First-principles data

| formula | symmetry | functional | result | experiment |
|---|---|---|---|---|
| rhombohedral AlScMgO4 | R3m | r2SCAN | volume per atom 11 Å³ per atom | - |
| TaON | I41md | HSE06 | E_form -2.0 eV per atom | - |
| monoclinic BiLi3O4 | C2/m | HSE06 | calculated smallest direct band-gap energy Eg,dir 3.02 eV | - |
| orthorhombic Bi4O5Se | Cmme | r²SCAN+rVV10 | density 9.17 g/cc; atomisation energy per atom 3.89 eV per atom | - |
| cubic CrS2 | Pa-3 | PBE | maximum on-site magnetic moment 2.24 Bohr magnetons; magnetization 0.51 T; magnitude of the spin polarisation of the Fermi-level density of states 42 %; energy gain of the FM state over the most stable alternative spin configuration 67 meV per magnetic atom | - |
| behierite (TaBO4) | - | HSE06 | calculated smallest direct band-gap energy Eg,dir 5.34 eV | - |
| trigonal MnNi2S3 | P-3m1 | r²SCAN+rVV10 | E_form -0.6 eV per atom | - |
| orthorhombic AlRuMn | Cmmm | PBE | magnetization M 0.0 μB/atom | - |
| monoclinic RhI2Br | C2/m | r²SCAN+rVV10 | ΔE_vac across an isolated layer 0.00 eV | - |
| PdSe2 | Pa-3 | r2SCAN | magnetization M 0.0 μB/atom | - |
| hexagonal In2Ba | P63/mmc | r2SCAN | G 25 GPa; Young modulus 60 GPa | - |
| monoclinic LuKRb2Br6 | P21/c | r²SCAN+rVV10 | density 4.00 g/cc; energy relative to the most stable decomposition products 8 meV/atom; atomisation energy per atom 3.66 eV per atom | - |
| perovskite RbMnF3 | Pm-3m | r²SCAN+rVV10 | calculated smallest direct band-gap energy Eg,dir 3.74 eV | - |
| tetragonal CoLi2O2 | P-4m2 | r2SCAN | calculated smallest direct band-gap energy Eg,dir 1.57 eV | - |
| monoclinic Cr2K3O4F4 | C2 | r²SCAN+U | volume per atom 18 Å³ per atom | - |
| tetragonal Mn2WB2 | I4/m | r2SCAN | calculated band gap Eg 0.0 eV | - |
| stannite-type SnZnAg2S4 | - | r²SCAN+rVV10 | E_form -0.5 eV per atom | - |
| hexagonal TiCoNaO4 | P-6 | r2SCAN | magnetization M 0.0 μB/atom | - |
| Na2In2GeS6 | Fdd2 | r²SCAN+rVV10 | volume per atom 25 Å³ per atom | Na2In2GeS6 (Cc): volume = 25.07 Å³/atom (293 K, diffraction) |
| cubic PtSiSb | P213 | PBE | magnetization M 0.0 μB/atom | - |
| monoclinic Au2NaKO4 | C2/m | r²SCAN+rVV10 | E_form -0.9 eV per atom | - |
| tetragonal Sr9Cs2Te9 | I4/mmm | r²SCAN+rVV10 | E_form -1.8 eV per atom | - |
| trigonal Gd2O2Se | P-3m1 | PBE | density 7.74 g/cc; energy relative to the most stable decomposition products -88 meV/atom; atomisation energy per atom 6.30 eV per atom | - |
| tetragonal SnPdF6 | I4/m | r2SCAN | E_form -2.2 eV per atom | - |
| hexagonal BiPt2Ba | P63/mmc | r2SCAN | density 11.17 g/cc; energy relative to the most stable decomposition products 159 meV/atom; atomisation energy per atom 4.52 eV per atom; electronic density of states at the Fermi level N(EF) 0.41 per eV per atom | - |
| Ca2Hg3Tl3 | Im-3m | r2SCAN | E_form -0.3 eV per atom | - |
| monoclinic Si2O7B2 | Cc | r2SCAN | calculated smallest direct band-gap energy Eg,dir 6.65 eV | - |
| orthorhombic CoVSi | Pnma | r2SCAN | volume per atom 12 Å³ per atom | volume = 12.23 Å³/atom (293 K, diffraction) |
| orthorhombic ordered CsI0.8Br0.2 | Immm | r²SCAN+rVV10 | volume per atom 47 Å³ per atom | - |
| tetragonal RuNbZr2 | P4/mmm | r2SCAN | E_form -0.3 eV per atom | - |
| tetragonal In2MgTe4 | I-4 | r2SCAN | density 5.01 g/cc; energy relative to the most stable decomposition products -11 meV/atom; atomisation energy per atom 2.87 eV per atom | In2MgTe4 (β-Cu2HgI4 type, I-42m): density = 5.39 g/cm³ |
| cubic InIrSc2 | Fm-3m | r2SCAN | E_form -0.7 eV per atom | - |